Simulation summary

SbPTe in P4/nmm was studied in r2SCAN+D3(BJ), where its cell volume per atom equals 25.0 Å³/atom.
calcium copper germanide (Ca2CuGe2) in C2/m was studied in r2SCAN, where its cell volume per atom equals 21.3 Å³/atom.
ordered CsGa0.5In0.5I3 in P4/mmm was studied in r2SCAN, where its cell volume per atom equals 43.1 Å³/atom.
intermetallic Ti2Cu3Ag3 in Pmm2 (biaxial ε_∥ = -1.2%, (001) plane) was studied in MACE-MPA-0 (machine-learned potential), where its cell volume per atom equals 15.1 Å³/atom.
Within PBEsol, intermetallic PuRhIn in P-62m (remark: not the ground state) is found to have a cell volume per atom of 20.6 Å³/atom.
Within PET-MAD-S 1.6 (machine-learned potential), BiSbO4 in Cmmm is found to have a cell volume per atom of 14.3 Å³/atom. In the lab, BiSbO4 (C2/c) shows a volume of 12.86 Å³/atom (293 K, diffraction).
Ag2SiS3 in P21/c (+3% biaxial strain in the (001) plane) was studied in r2SCAN, where its cell volume per atom equals 21.9 Å³/atom.
Within vdW-DF2, niobium tungsten sulfide (NbW2S8) in P-3m1 (remark: doubtful: it relaxed to a cell whose proportions differ from the given one's by over 8%) is found to have a cell volume per atom of 27.5 Å³/atom.
ordered Mg0.2Cd0.8Se in I-4 was studied in LDA, where its cell volume per atom equals 27.4 Å³/atom.
Within r2SCAN, Y2SiO5 in Pnma is found to have a cell volume per atom of 14.9 Å³/atom. In experiments on Y2SiO5 (C2/c), the volume is 13.32 Å³/atom (diffraction).
MnPtCo3Ni3 in Amm2 (+0.5% biaxial strain in the (010) plane) was studied in SevenNet-l3i5 (machine-learned potential), where its cell volume per atom equals 11.7 Å³/atom.
Within rVV10, Kr in Fm-3m (+1% biaxial strain in the (111) plane) is found to have a cell volume per atom of 42.8 Å³/atom.
Within rev-vdW-DF2, ordered Hf0.6Ti0.4Se1.4Te0.6 in P3m1 is found to have a cell volume per atom of 25.2 Å³/atom.
intermetallic CrMg6 in Fm-3m was studied in MS-PBEl (remark: not the ground state), where its cell volume per atom equals 23.9 Å³/atom.
ordered Ni4Zn2.5Hg0.5Ge in Cmmm (biaxial ε_∥ = +1.6%, (001) plane) was studied in PBEsol, where its cell volume per atom equals 12.2 Å³/atom.
Within PBEsol, tin zirconium lead oxide (Sn2ZrPbO6) in P4mm (at p = 2.5 GPa) is found to have a cell volume per atom of 13.7 Å³/atom.